Computed values

Crystal, Symmetry, System, Theory, Remark, Result, experiment
NbHf2CN, R3m, -, optB86b-vdW, -, density of states within about 0.2 eV of the Fermi level 0.286 states/eV per atom, -
Co3Si, P63/mmc, +3% biaxial strain in the (10-10) plane, HSE06 hybrid DFT, -, computed band gap 0.00 eV, "unstrained Co3Si (phase not stated): band gap = 0 eV (metallic, no gap)"
LaInSe2, Pmn21, -, GGA-PBEsol, -, bulk modulus 58 GPa, -
InGaSe2Te, Cm, -0.75% biaxial strain in the (001) plane, optPBE-vdW, -, "energy relative to the unstrained cell 1.012 meV/atom; mean in-plane stress, positive in tension -0.694 GPa", -
ScO2, C2/m, +1.5% uniaxial strain along [100], GGA-PBEsol, without LO-TO splitting, highest zone-center phonon frequency 937 cm⁻¹, -
Pt2Ag3Au3, Fmmm, -, LAK, doubtful: it includes the strain energy of another functional's geometry, energy of mixing from PtAg3 and PtAu3 in the Pm-3m structure -49.71 meV/atom, -
scheelite-type VYO4, I41/a, -, AM05, -, computed smallest direct gap 2.814 eV, VYO4 (I41/amd): band gap = 3.8 eV
pyrochlore V2Lu2O7, -, at 3 GPa, GGA-PBEsol, -, density of states within about 0.4 eV of the Fermi level 0.477 states/eV per atom; spin polarisation near the Fermi level 97.61 %; largest spin moment on one atom 0.859 μB, "V2Lu2O7 (Fd-3m) at ambient pressure: ordered moment = 0.97 μB (powder, for V, 5 K, SQUID saturation moment per V)"
tetragonal WO3, P4/ncc, -1.5% uniaxial strain along [110], r2SCAN meta-GGA, -, volume 13.3 Å³ per atom, unstrained WO3 (P4/ncc): volume = 13.74 Å³/atom (diffraction)
InScC, R-3m, -, GGA-PBEsol, "doubtful: the cells may differ in a second way, such as a distortion that only some of them made, so their differences needn't come from the stated change", "density of states within about 0.2 eV of the Fermi level 0.295 states/eV per atom; Drude plasma energy (mean over directions) 4.011 eV; Drude plasma energy (in the basal plane) 4.034 eV; Drude plasma energy (along c) 3.965 eV; resistivity times mean free path, ρλ (mean over directions) 18.51 10⁻¹⁶ Ω m²; resistivity times mean free path, ρλ (in the basal plane) 18.55 10⁻¹⁶ Ω m²", -
CdSc2O4, R3m, -, MACE-MPA-0 (machine-learned potential), -, formation energy -2.87 eV per atom, -
CdMg2C3N6, C2/m, -, DFT-LDA, -, computed band gap 2.84 eV, -
C6N4, P21/c, -, r²SCAN+D3(BJ), -, volume 15.1 Å³ per atom, -
Y2SbSe, P4/mmm, -, HSE06 hybrid DFT, without LO-TO splitting, highest zone-center phonon frequency 209 cm⁻¹, -
Y2CuGa3, Cm, -, WC, -, density of states within about 0.2 eV of the Fermi level 0.638 states/eV per atom, -
AlIn2YN4, Pm, -, r2SCAN meta-GGA, -, hole mass (harmonic mean over directions) 1.500 m_e, -
gamma-GaSe, R3m, +1.6% uniaxial strain along [11-20], rVV10, -, computed smallest direct gap 0.176 eV, unstrained GaSe (R3m): band gap = 2.0 eV
WSnBaO6, P312, -, GGA-PBEsol, without LO-TO splitting, highest zone-center phonon frequency 763 cm⁻¹, -
BiAgSF2, Cmcm, -, PET-OMAD-S (machine-learned potential), -, lowest optical phonon at the zone centre (negative if imaginary) 34.57 cm⁻¹, -
ScLaGe2, Amm2, -, AM05, -, density of states within about 0.2 eV of the Fermi level 0.754 states/eV per atom; mean Fermi velocity 2.967 10⁵ m/s, -
Cd2PbRb2Se4, C2/m, -, PET-MAD-S 1.6 (machine-learned potential), -, formation energy -1.00 eV per atom, -
InGa2Al2As5, I-4m2, +1.5% uniaxial strain along [110], GFN1-xTB (tight binding), -, lowest optical phonon at the zone centre (negative if imaginary) 29.00 cm⁻¹, -
ZnAuNd2Si2, P-6m2, at 6 GPa, LDA (VWN), -, density of states within about 0.2 eV of the Fermi level 4.036 states/eV per atom; spin polarisation near the Fermi level 94.05 %; largest spin moment on one atom 3.248 μB, -
AlYPAs, R3m, -, sX-LDA, -, computed band gap 1.48 eV, -